Computed values

Within r²SCAN, Sr$_3$In$_2$O$_5$Te (P4/mmm, no. 123) is found to have a volume per atom of 18.2 Å³/atom.

Within PET-OMat-S (machine-learned potential), TaFeNi$_2$ (P4/mmm, no. 123) is found to have a volume per atom of 12.3 Å³/atom.

ordered TaRhAs$_{0.75}$P$_{0.25}$ (Pm, no. 6) was studied in HSE06, where its volume per atom equals 14.9 Å³/atom.

Within r2SCAN+rVV10, alpha-NiMoO4 (C2/m) is found to have a volume per atom of 12.0 Å³/atom.

Measurements on WC (P-6m2) find a volume of 10.32 Å³/atom (diffraction). cubic WC was studied in r²SCAN, where its volume per atom equals 10.4 Å³/atom.

BaSbO$_3$ (C2/m, no. 12) was studied in vdW-DF2, where its volume per atom equals 17.0 Å³/atom.

As measured, TaTe2 (C2/m) at ambient pressure has a volume of 26.32 Å³/atom (diffraction). TaTe$_2$ (R3m, no. 160) (at 6 GPa) was studied in r2SCAN+D3(BJ)-ATM, where its volume per atom equals 24.4 Å³/atom.

Within PBEsol, MgPbSSe (R3m) is found to have a volume per atom of 22.9 Å³/atom.